CeGa2O6Pb (R32, no. 155)
functional: GGA-PBE
volume: 12 Å³/atom

rock-salt SnTe
functional: DFT-LDA
volume: 31 Å³/atom
lab value: volume = 31.55 Å³/atom (diffraction)